Simulation summary

HSE run on monoclinic Tl2PuSbSe4 in P2/m, monoclinic finished: calculated direct band gap = 1.10 eV
HSE run on orthorhombic FrAg2Br3 in Cmcm, orthorhombic finished: calculated direct band gap = 3.17 eV, calculated E_gap with SO coupling = 3.06 eV, calculated SOC-corrected minimum direct gap = 3.06 eV
r2SCAN+rVV10 run on rhombohedral Na3Ag3MgBr8 in R-3m, rhombohedral finished: calculated direct band gap = 3.02 eV
r2SCAN+rVV10 run on Na8As2Se in C2/m finished: calculated direct band gap = 0.72 eV
HSE run on tetragonal Ba2ZrTe2S2 in I4/mmm, tetragonal finished: calculated direct band gap = 0.57 eV, calculated E_gap with SO coupling = 0.34 eV, calculated SOC-corrected minimum direct gap = 0.34 eV
HSE run on monoclinic Li4HfVO6 in C2, monoclinic finished: calculated direct band gap = 3.12 eV, calculated E_gap with SO coupling = 3.07 eV
HSE run on monoclinic Se2S in C2, monoclinic finished: calculated direct band gap = 2.25 eV, calculated E_gap with SO coupling = 2.03 eV
HSE run on monoclinic Ba5Sb2O9(O2) in C2/c, monoclinic finished: calculated direct band gap = 4.60 eV, calculated E_gap with SO coupling = 4.60 eV, calculated SOC-corrected minimum direct gap = 4.60 eV
HSE run on tetragonal Sr8AuAs5 in I-4, tetragonal finished: calculated direct band gap = 1.63 eV, calculated E_gap with SO coupling = 1.22 eV, calculated SOC-corrected minimum direct gap = 1.41 eV
HSE run on orthorhombic Al2(B3O7)(OH) in Pnma, orthorhombic finished: calculated direct band gap = 7.26 eV, calculated E_gap with SO coupling = 7.26 eV
HSE run on Li5AlO4 in Pbca finished: calculated direct band gap = 6.65 eV, calculated E_gap with SO coupling = 6.63 eV
HSE run on monoclinic Na2CdGe2Se6 in Cc, monoclinic finished: calculated direct band gap = 2.45 eV, calculated E_gap with SO coupling = 2.39 eV
r²SCAN run on hedyphane (Ca2Pb3(AsO4)3Cl) finished: calculated direct band gap = 4.16 eV, calculated E_gap with SO coupling = 3.58 eV
HSE run on monoclinic BaIrO3 in C2/c, monoclinic finished: calculated direct band gap = 0.28 eV [experiment: BaIrO3 (9R, C2/m): optical gap = 0.15 eV (single crystal, approximate, gap opening below the 180 K magnetic transition)]
HSE run on trigonal Ba3Ti2VO8 in P-3m1, trigonal finished: calculated direct band gap = 3.13 eV
HSE run on monoclinic SrGaTcO5 in C2/c, monoclinic finished: calculated direct band gap = 1.26 eV
HSE run on orthorhombic SrTmCuSe3 in Cmcm, orthorhombic (remark: 4f levels left out) finished: calculated direct band gap = 2.16 eV [experiment: smallest direct gap = 2.33 eV (powder, optical absorption)]
HSE run on monoclinic Mg5P8 in C2/m, monoclinic finished: calculated direct band gap = 1.35 eV, calculated E_gap with SO coupling = 1.16 eV
HSE run on rhombohedral Zn2SiO4 in R-3, rhombohedral finished: calculated direct band gap = 4.84 eV, calculated E_gap with SO coupling = 4.84 eV [experiment: band gap = 5.4 eV (willemite)]
GW (G₀W₀@r2SCAN) run on BaSr4O5 in C2/m finished: calculated direct band gap = 5.17 eV, quasiparticle weight at the valence band maximum = 0.76, quasiparticle residue at the bottom of the conduction band = 0.85, calculated E_gap with SO coupling = 5.08 eV, calculated SOC-corrected minimum direct gap = 5.13 eV
HSE run on orthorhombic ScVRh2Sb2 in Pmn21, orthorhombic finished: calculated direct band gap = 1.23 eV, calculated E_gap with SO coupling = 0.81 eV, calculated SOC-corrected minimum direct gap = 1.22 eV
HSE run on Y4MgCr3O12 in P-1 finished: calculated direct band gap = 1.79 eV
HSE run on trigonal Li2MnBr6 in P-31m, trigonal finished: calculated direct band gap = 1.36 eV
r²SCAN run on monoclinic NaPdF3 in P21/m, monoclinic finished: calculated direct band gap = 1.34 eV
r²SCAN run on monoclinic Hf2ON2 in C2/c, monoclinic finished: calculated direct band gap = 2.75 eV, calculated E_gap with SO coupling = 2.61 eV
HSE run on hexagonal Y3FeAlS7 in P63, hexagonal finished: calculated direct band gap = 2.79 eV
r2SCAN+U run on trigonal CsFeOsO6 in P312, trigonal finished: calculated direct band gap = 0.82 eV, calculated E_gap with SO coupling = 0.72 eV
HSE run on tetragonal Sr2YTaO6 in I4/m, tetragonal finished: calculated direct band gap = 5.52 eV, calculated E_gap with SO coupling = 5.39 eV, calculated SOC-corrected minimum direct gap = 5.44 eV [experiment: Sr2YTaO6 (P21/c): optical gap = 4.7 eV (at room temperature, from the onset of optical absorption)]
HSE run on Magnéli phase Ti7O13 finished: calculated direct band gap = 1.35 eV
HSE run on K4Sr2TiP4 in Cc finished: calculated direct band gap = 2.20 eV, calculated E_gap with SO coupling = 2.14 eV
HSE run on RaCeO3 in Imma finished: calculated direct band gap = 4.09 eV, calculated E_gap with SO coupling = 3.76 eV, calculated SOC-corrected minimum direct gap = 3.76 eV
HSE run on orthorhombic RbPO2F2 in Pnma, orthorhombic finished: calculated direct band gap = 7.34 eV, calculated E_gap with SO coupling = 7.30 eV